Computed values

CuAg [No. 59] | DFT (LDA) | density of states within about 0.2 eV of the Fermi energy 0.283 states/eV per atom | mean Fermi speed 10.04 10⁵ m/s
CoAu2AgIn [No. 156] | PBEsol+SOC | density of states within about 0.2 eV of the Fermi energy 0.930 states/eV per atom | highest spin moment of any atom 1.451 Bohr magnetons | max. abs. orbital moment on a single atom 0.137 Bohr magnetons
Nb2GaC [R3m] | OFR2 | density of states within about 0.2 eV of the Fermi energy 0.393 states/eV per atom | mean Fermi speed 4.751 10⁵ m/s
TaNb3PN3 [Cm] | DFT-r2SCAN | density of states within about 0.2 eV of the Fermi energy 0.045 states/eV per atom
Nb3Te2 [I4/mmm], +2% biaxial strain in the (001) plane, other dimensions held | LDA (VWN) | density of states within about 0.2 eV of the Fermi energy 0.555 states/eV per atom
SrPd7 [No. 225] | r2SCAN+D3(BJ)-ATM+SOC | density of states within about 0.2 eV of the Fermi energy 1.289 states/eV per atom
B19 VPt | optB88-vdW | density of states within about 0.2 eV of the Fermi energy 1.042 states/eV per atom | mean Fermi speed 3.161 10⁵ m/s
CuZnBi [No. 63] | DFT-HSE06 | density of states within about 0.2 eV of the Fermi energy 0.248 states/eV per atom
In2Al3As3Bi2 [No. 160], with the lattice vectors of In2Al3As3Sb2 | DFT-PBEsol | density of states within about 0.2 eV of the Fermi energy 0.160 states/eV per atom
WTaRu6 [No. 187] | HSEsol | density of states within about 0.2 eV of the Fermi energy 0.926 states/eV per atom
MgAgSe2O6 [No. 12], uniaxially strained by -1.2% along [100] | r2SCAN-L | density of states within about 0.2 eV of the Fermi energy 0.272 states/eV per atom | total energy per atom referenced to zero strain 0.384 meV atom⁻¹ | uniaxial stress σ (positive in tension) -0.305 GPa
MnCo [No. 51] | optB86b-vdW | density of states within about 0.2 eV of the Fermi energy 1.011 states/eV per atom | mean Fermi speed 2.758 10⁵ m/s
YScAu2Ge2 [No. 156], +1.6% isotropic strain within the (0001) plane | DFT-PBEsol (remark: doubtful: the average over energy may be far from the value at the Fermi level itself, and can even change the other way) | density of states within about 0.2 eV of the Fermi energy 0.248 states/eV per atom
ordered AuIn0.2Al0.8 [No. 123] | r2SCAN+SOC | density of states within about 0.2 eV of the Fermi energy 0.303 states/eV per atom
La2Pd2Ge [No. 71] | WC | density of states within about 0.2 eV of the Fermi energy 0.385 states/eV per atom
Co2B (dicobalt boride) [No. 140], at 8 gigapascals | LAK | density of states within about 0.2 eV of the Fermi energy 0.399 states/eV per atom | spin polarisation near the Fermi level -51.87 % | highest spin moment of any atom 1.479 Bohr magnetons; vs experimental value: Co2B (tetragonal CuAl2-type, I4/mcm) at ambient pressure: ordered moment 0.8 μB (for Co)
Sc4SnC2Sb [No. 187] | r2SCAN+SOC | density of states within about 0.2 eV of the Fermi energy 0.344 states/eV per atom
CdSn2As2 [R-3m] | BEEF-vdW | density of states within about 0.2 eV of the Fermi energy 0.326 states/eV per atom
HfTaSnSe6 [No. 156] | vdW-DF-cx | density of states within about 0.2 eV of the Fermi energy 0.287 states/eV per atom
Ti4TaCu3 [P4/mmm] | DFT-PBEsol (remark: doubtful) | density of states within about 0.2 eV of the Fermi energy 1.255 states/eV per atom
Zr2FeZn [P4/mmm] | WC | density of states within about 0.2 eV of the Fermi energy 0.689 states/eV per atom | mean Fermi speed 3.181 10⁵ m/s | spin polarisation near the Fermi level 17.25 % | highest spin moment of any atom 0.843 Bohr magnetons
V2CSn [P63/mmc], on the lattice of V2CGe | DFT (LDA) | density of states within about 0.2 eV of the Fermi energy 0.612 states/eV per atom
RuCuAl2 [No. 65] | DFT (LDA) | density of states within about 0.2 eV of the Fermi energy 0.358 states/eV per atom
D022 vanadium trialuminide [No. 139], +4.5% shear deformation between [100] and [001] | rVV10 | density of states within about 0.2 eV of the Fermi energy 0.253 states/eV per atom | mean Fermi speed 1.975 10⁵ m/s | total energy per atom referenced to zero strain 9.876 meV atom⁻¹ | shear stress σs 4.785 GPa